DFT results

crystal & symmetry & case & theory & remark & result & expt. \\
\hline
Ru2B3 & P6_3/mmc & at 10 GPa & DFT-r2SCAN & - & a-axis length 2.875 Å; c lattice constant 12.69 Å; calculated density 8.572 g cm⁻³; average nearest-neighbor distance 2.033 Å; shortest bond length from Ru to its first coordination sphere 2.166 Å; longest Ru bond length in the first coordination shell 2.168 Å & Ru2B3 (hexagonal, P63/mmc) at ambient pressure: a = 2.905, c = 12.81 Å, density 8.32 g/cm³ (theoretical density) \\
CoMgIn3 & Pm-3m & - & DFT-r2SCAN & - & a-axis length 4.918 Å; calculated density 5.969 g cm⁻³; average nearest-neighbor distance 2.663 Å & - \\
MgCd2Zn3S6 & P3m1 & +1% biaxial strain in the (11-20) plane & DFT-HSE06 & - & a-axis length 3.985 Å; c lattice constant 19.77 Å; calculated density 3.931 g cm⁻³; average nearest-neighbor distance 2.413 Å; shortest bond length from S to its first coordination sphere 2.354 Å; longest S bond length in the first coordination shell 2.551 Å & - \\
AuZn5 & P21/m & -0.75% biaxial strain in the (010) plane & DFT-r2SCAN & - & a-axis length 3.786 Å; b lattice parameter 8.037 Å; c lattice constant 5.889 Å; calculated density 9.765 g cm⁻³; average nearest-neighbor distance 2.607 Å; shortest bond length from Zn to its first coordination sphere 2.575 Å & - \\
SrCaPd2CuGe3 & P1 & -1% uniaxial strain along [001] & DFT-r2SCAN & - & a-axis length 6.158 Å; b lattice parameter 6.162 Å; c lattice constant 8.769 Å; calculated density 6.409 g cm⁻³; average nearest-neighbor distance 2.627 Å; shortest bond length from Cu to its first coordination sphere 2.385 Å & - \\
Hf6Co4Cu5Au & Amm2 & at 8 GPa & DFT-r2SCAN & - & a-axis length 6.260 Å; b lattice parameter 11.49 Å; c lattice constant 6.571 Å; calculated density 12.80 g cm⁻³; average nearest-neighbor distance 2.523 Å; shortest bond length from Cu to its first coordination sphere 2.524 Å & - \\
Pb5SO8 & P21/c & -2% biaxial strain in the (001) plane & DFT-PBEsol & - & a-axis length 7.198 Å; b lattice parameter 11.43 Å; c lattice constant 11.77 Å; calculated density 8.202 g cm⁻³; average nearest-neighbor distance 1.978 Å; shortest bond length from S to its first coordination sphere 1.490 Å & Pb5SO8 (P21/c): a = 7.297, b = 11.698, c = 11.498 Å (diffraction, on the paper's own axes); unstrained Pb5SO8 (monoclinic, P21/c): density 8.1047 g/cm³ (single crystal) \\
WIr2Co & Cmcm & - & DFT-r2SCAN & - & a-axis length 5.418 Å; b lattice parameter 9.333 Å; c lattice constant 4.289 Å; calculated density 19.21 g cm⁻³; average nearest-neighbor distance 2.624 Å; minimum W–neighbor distance d_min 2.625 Å & - \\
Cu4In4Se7S & Imm2 & -1.2% uniaxial strain along [010] & DFT-r2SCAN & - & a-axis length 8.190 Å; b lattice parameter 8.105 Å; c lattice constant 11.59 Å; calculated density 5.607 g cm⁻³; average nearest-neighbor distance 2.428 Å; shortest bond length from In to its first coordination sphere 2.533 Å & - \\
TaWMo2Se8 & P-6m2 & -1.5% biaxial strain in the (0001) plane & r2SCAN+rVV10 & - & a-axis length 3.297 Å; c lattice constant 26.29 Å; calculated density 7.974 g cm⁻³; average nearest-neighbor distance 2.538 Å; shortest bond length from Mo to its first coordination sphere 2.528 Å; longest Mo bond length in the first coordination shell 2.528 Å & - \\
hydrogen bromide phase III & Cmc2_1 & +2.4% biaxial strain in the (001) plane & r2SCAN+D3(BJ) & doubtful & a-axis length 6.349 Å; c lattice constant 5.312 Å & HBr (Cmc21): a = 6.12, b = 5.44, c = 5.614 Å (diffraction, on the paper's own axes) \\
WC-type ZrSe & - & - & DFT-PBEsol & - & a-axis length 3.533 Å; c lattice constant 3.601 Å; calculated density 7.261 g cm⁻³; average nearest-neighbor distance 2.721 Å & - \\